Calculations on wurtzite InAs in P63mc (+1.6% uniaxial strain along [0001]) with PBEsol yield an average volume per atom of 28 Å³ per atom. Experimentally, unstrained InAs (F-43m) has a volume of 27.79 Å³/atom (diffraction).
Calculations on YInS3 in R3c with SevenNet-0 (machine-learned potential) yield a B_0 of 70 GPa.
With PBEsol, we obtain for RbTlI2 in R3m a lowest zone-center optical phonon frequency (negative if imaginary) of 39.18 cm-1, a direction-averaged optical dielectric constant of 4.053, a directionally averaged long-wavelength refractive index of 2.013 and a birefringence (n_e − n_o) of -0.042.
Calculations on La2AgCu in Fm-3m with r2SCAN yield an average volume per atom of 26 Å³ per atom.
With PBEsol, we obtain for Sc5GaN6 in P2/m an isotropic shear modulus μ (Hill approximation) of 144.0 GPa, an E_VRH of 352.3 GPa, a ν_VRH of 0.223, a polycrystalline longitudinal sound velocity of 9.166 km s⁻¹ and a polycrystalline transverse sound velocity of 5.471 km s⁻¹.
With HSE03, we obtain for VFeO3 in R3c an average volume per atom of 10 Å³ per atom.
With HSE06+BSE, we obtain for spinel CdAl2O4 in Fd-3m a refractive index at λ = 589 nm from the Bethe–Salpeter equation of 1.953.
Calculations on layered LiNbO2 (+2% axial strain in the [11-20] direction) with MN12-SX yield a theoretical E_g^dir of 2.303 eV.
With HSEsol, we obtain for Tl2CdF4 in I4/mmm an electron effective mass m* of 0.51 mₑ.
Calculations on SrIBr in Pnma with r2SCAN yield a highest Γ-point phonon frequency of the simulation cell of 134.6 cm-1.
Calculations on TiIn3 in I4/mmm with HSE06 (remark: without LO-TO splitting) yield a highest-frequency Γ mode without LO–TO splitting of 199 cm-1.
Calculations on LaSnO in P4/nmm with HISS+SOC yield a theoretical band gap of 0.0 eV.
Calculations on Zn2Cd3SSe4 in Imm2 with DSH yield a theoretical E_g^dir of 2.385 eV.
Calculations on CsRbCdBe2O4 in Cm with PBEsol yield a formation enthalpy of -1.8 eV atom⁻¹.
Calculations on Rb2Cu2TeSe in Amm2 with r²SCAN+D3(BJ) yield a formation enthalpy of -0.7 eV atom⁻¹.
With rVV10, we obtain for Ir3P3I5Cl in P31m a B_0 of 44 GPa.